orthorhombic AlVO₂Se₂ in Cmmm, no. 65 was studied in PBEsol, where its volumetric mass density equals 5.193 g/cm3, its ⟨d_NN⟩ equals 2.048 Å, its length of lattice vector a equals 5.900 Å, its unit-cell parameter b equals 9.082 Å, its cell length c equals 3.197 Å and its average distance from the V site to its 4 nearest neighbors equals 1.983 Å.

Within rev-vdW-DF2, monoclinic ordered SnSe₀.₅Te₀.₅ in C2/m, no. 12 is found to have a volumetric mass density of 6.283 g/cm3, a ⟨d_NN⟩ of 2.847 Å, a length of lattice vector a of 12.12 Å, a unit-cell parameter b of 4.380 Å, a cell length c of 8.839 Å and a ∠(a, c) of the conventional cell of 90.88 deg.

cubic BaSrZrPbO₆ in F4̄3m, no. 216 was studied in r²SCAN, where its volumetric mass density equals 6.858 g/cm3, its ⟨d_NN⟩ equals 2.262 Å, its length of lattice vector a equals 8.434 Å and its average distance from the Pb site to its 6 nearest neighbors equals 2.144 Å.

hexagonal CoMn in P6̄m2, no. 187 was studied in PBE (remark: doubtful), where its volumetric mass density equals 9.067 g/cm3, its ⟨d_NN⟩ equals 2.435 Å, its length of lattice vector a equals 2.470 Å, its cell length c equals 3.948 Å and its average distance from the Mn site to its 12 nearest neighbors equals 2.452 Å.

monoclinic ordered TiS₀.₂₅Se₁.₂₅Te₀.₅ in Pm, no. 6 was studied in PBE+D3(BJ), where its volumetric mass density equals 5.510 g/cm3, its ⟨d_NN⟩ equals 2.554 Å, its length of lattice vector a equals 6.024 Å, its unit-cell parameter b equals 3.486 Å, its cell length c equals 12.54 Å and its ∠(a, c) of the conventional cell equals 90.02 deg.

Within r²SCAN, trigonal Ga₂AlN₂Sb in P3m1, no. 156 is found to have a volumetric mass density of 5.341 g/cm3, a ⟨d_NN⟩ of 2.070 Å, a length of lattice vector a of 3.138 Å, a cell length c of 11.53 Å and an average distance from the N site to its 4 nearest neighbors of 1.935 Å.

YCd4PO4 in P4/mmm was studied in PBE, where its volumetric mass density equals 6.214 g/cm3, its ⟨d_NN⟩ equals 2.344 Å, its length of lattice vector a equals 4.658 Å, its cell length c equals 7.804 Å and its average distance from the P site to its 8 nearest neighbors equals 2.816 Å.

monoclinic WMoP₃Bi in Cm, no. 8 was studied in r²SCAN, where its volumetric mass density equals 9.445 g/cm3, its ⟨d_NN⟩ equals 2.407 Å, its length of lattice vector a equals 11.89 Å, its unit-cell parameter b equals 3.249 Å, its cell length c equals 5.299 Å and its ∠(a, c) of the conventional cell equals 92.81 deg.

tetragonal ordered Ba₀.₅Sr₀.₅TiSe₃ in P4/mmm, no. 123 was studied in PBE, where its volumetric mass density equals 5.107 g/cm3, its ⟨d_NN⟩ equals 2.730 Å, its length of lattice vector a equals 5.058 Å, its cell length c equals 10.10 Å and its average distance from the Se site to its 2 nearest neighbors equals 2.528 Å.

Within PBEsol, ZrTaIrZn in P4mm is found to have a volumetric mass density of 12.99 g/cm3, a ⟨d_NN⟩ of 2.730 Å, a length of lattice vector a of 3.227 Å, a cell length c of 6.500 Å and an average distance from the Ir site to its 14 nearest neighbors of 2.984 Å.

Within PBEsol, trigonal ScGdO₃ in P3m1, no. 156 is found to have a volumetric mass density of 6.679 g/cm3, a ⟨d_NN⟩ of 2.159 Å, a length of lattice vector a of 3.553 Å, a cell length c of 5.689 Å and an average distance from the Sc site to its 7 nearest neighbors of 2.278 Å. When ScGdO3 (perovskite, Pnma) is measured, the density is 6.638 g/cm³ (from unit-cell volume).

orthorhombic Ba₃P₄ in Fdd2, no. 43 was studied in r²SCAN, where its volumetric mass density equals 4.193 g/cm3, its ⟨d_NN⟩ equals 2.648 Å, its length of lattice vector a equals 14.93 Å, its unit-cell parameter b equals 18.31 Å, its cell length c equals 6.212 Å and its average distance from the Ba site to its 8 nearest neighbors equals 3.326 Å. Experiment gives Ba3P4 (Fdd2) a = 14.851, b = 18.236, c = 6.15 Å (diffraction, on the paper's own axes).

Within rVV10, trigonal SnPtTe₄ in P3̄m1, no. 164 is found to have a volumetric mass density of 7.750 g/cm3, a ⟨d_NN⟩ of 2.913 Å, a length of lattice vector a of 4.207 Å, a cell length c of 11.52 Å and an average distance from the Te site to its 3 nearest neighbors of 2.913 Å.

tetragonal ordered PbHf₀.₅Ti₀.₅O₃ in P4/mmm, no. 123 was studied in PBEsol, where its volumetric mass density equals 9.335 g/cm3, its ⟨d_NN⟩ equals 2.140 Å, its length of lattice vector a equals 4.048 Å, its cell length c equals 8.000 Å and its average distance from the Hf site to its 6 nearest neighbors equals 2.046 Å.

ScAlN2 in P-6m2 was studied in PBE, where its volumetric mass density equals 3.479 g/cm3, its ⟨d_NN⟩ equals 2.047 Å, its length of lattice vector a equals 3.545 Å, its cell length c equals 4.384 Å and its average distance from the Sc site to its 3 nearest neighbors equals 2.047 Å.

Within rev-vdW-DF2, orthorhombic NbW₂MoTe₈ in Pmm2, no. 25 is found to have a volumetric mass density of 8.439 g/cm3, a ⟨d_NN⟩ of 2.748 Å, a length of lattice vector a of 3.588 Å, a unit-cell parameter b of 13.94 Å, a cell length c of 6.206 Å and an average distance from the Te site to its 3 nearest neighbors of 2.759 Å.

hexagonal CoSi in P6₃/mmc, no. 194 was studied in PBEsol, where its volumetric mass density equals 6.007 g/cm3, its ⟨d_NN⟩ equals 2.295 Å, its length of lattice vector a equals 3.342 Å, its cell length c equals 4.974 Å and its minimum pair distance r_min around Co sites equals 2.295 Å. In the lab, CoSi (FeSi type, P213) shows a density of 6.592 g/cm³ (X-ray).

trigonal YGa₃N₄ in P3m1, no. 156 was studied in PBEsol, where its volumetric mass density equals 5.717 g/cm3, its ⟨d_NN⟩ equals 1.979 Å, its length of lattice vector a equals 3.308 Å, its cell length c equals 10.86 Å and its average distance from the Y site to its 4 nearest neighbors equals 2.172 Å.

Within rev-vdW-DF2, trigonal GeBi₂In₂Se₇ in P3̄m1, no. 164 is found to have a volumetric mass density of 6.644 g/cm3, a ⟨d_NN⟩ of 2.813 Å, a length of lattice vector a of 4.070 Å, a cell length c of 22.18 Å and a first-shell ⟨d⟩ at the Se site of 2.889 Å.

Within PBE, fluorite-type PtGa2 in Fm-3m is found to have a volumetric mass density of 10.24 g/cm3, a ⟨d_NN⟩ of 2.602 Å, a length of lattice vector a of 6.010 Å and an average distance from the Ga site to its 4 nearest neighbors of 2.602 Å. In experiments on it, a = 5.92 Å (fluorite, 298 K).

tetragonal WSe₃ in P4/nmm, no. 129 was studied in PBE, where its volumetric mass density equals 4.585 g/cm3, its ⟨d_NN⟩ equals 2.359 Å, its length of lattice vector a equals 6.703 Å, its cell length c equals 6.783 Å and its first-shell ⟨d⟩ at the Se site equals 2.415 Å.

Within PBE, orthorhombic Cu₅CoSn₂ in Pmm2, no. 25 is found to have a volumetric mass density of 8.978 g/cm3, a ⟨d_NN⟩ of 2.606 Å, a length of lattice vector a of 4.311 Å, a unit-cell parameter b of 5.387 Å, a cell length c of 4.891 Å and an average distance from the Co site to its 12 nearest neighbors of 2.707 Å.

orthorhombic FePtB₂ in Pmc2₁, no. 26 was studied in PBEsol, where its volumetric mass density equals 12.45 g/cm3, its ⟨d_NN⟩ equals 1.983 Å, its length of lattice vector a equals 3.182 Å, its unit-cell parameter b equals 4.110 Å, its cell length c equals 5.561 Å and its average distance from the Pt site to its 7 nearest neighbors equals 2.265 Å.

trigonal ordered GaTe₀.₇₅Se₀.₂₅ in P3̄m1, no. 164 (P3̄m1 configuration, 0% heteroatomic pairs) was studied in r2SCAN+D3(BJ), where its volumetric mass density equals 5.309 g/cm3, its ⟨d_NN⟩ equals 2.521 Å, its length of lattice vector a equals 3.998 Å and its cell length c equals 33.47 Å.

monoclinic PtSSe in Cm, no. 8 was studied in rVV10, where its volumetric mass density equals 8.274 g/cm3, its ⟨d_NN⟩ equals 2.481 Å, its length of lattice vector a equals 10.25 Å, its unit-cell parameter b equals 7.448 Å, its cell length c equals 6.441 Å and its ∠(a, c) of the conventional cell equals 90.11 deg.

Within PBE, hexagonal Al₂O₃ in P6₁, no. 169 is found to have a volumetric mass density of 2.717 g/cm3, a ⟨d_NN⟩ of 1.772 Å, a length of lattice vector a of 5.593 Å, a cell length c of 13.80 Å and an average distance from the O site to its 3 nearest neighbors of 1.830 Å. In the lab, Al2O3 (sapphire, R-3c) shows a density of 3.98 g/cm³ (293 K).

Within PBEsol, rhombohedral ordered Al₀.₅In₀.₅GaO₃ in R3, no. 146 is found to have a volumetric mass density of 6.168 g/cm3, a ⟨d_NN⟩ of 1.937 Å, a length of lattice vector a of 5.078 Å, a cell length c of 13.64 Å and an average distance from the Al site to its 6 nearest neighbors of 1.932 Å.

Within PBEsol, tetragonal TiNiCu₂Al₈ in P422, no. 89 is found to have a volumetric mass density of 4.120 g/cm3, a ⟨d_NN⟩ of 2.509 Å, a length of lattice vector a of 6.054 Å, a cell length c of 4.943 Å and an average distance from the Ni site to its 10 nearest neighbors of 2.551 Å.

Within PBE, InAl5N6 in Cm is found to have a volumetric mass density of 4.038 g/cm3, a ⟨d_NN⟩ of 1.917 Å, a length of lattice vector a of 16.70 Å, a unit-cell parameter b of 3.188 Å, a cell length c of 5.156 Å and a ∠(a, c) of the conventional cell of 90.24 deg.

BaCaGe2O6 in P4/mmm was studied in PBEsol, where its volumetric mass density equals 6.171 g/cm3, its ⟨d_NN⟩ equals 2.053 Å, its length of lattice vector a equals 3.839 Å, its cell length c equals 7.644 Å and its average distance from the Ge site to its 6 nearest neighbors equals 1.917 Å.

RuNi2Ga in Fm-3m was studied in PBEsol (remark: doubtful), where its volumetric mass density equals 9.936 g/cm3.

Within PBEsol, orthorhombic ordered Al₀.₇₅In₀.₂₅Sb₀.₅As₀.₅ in Pmm2, no. 25 is found to have a volumetric mass density of 4.490 g/cm3, a ⟨d_NN⟩ of 2.559 Å, a length of lattice vector a of 4.246 Å, a unit-cell parameter b of 4.267 Å, a cell length c of 12.03 Å and an average distance from the In site to its 4 nearest neighbors of 2.702 Å.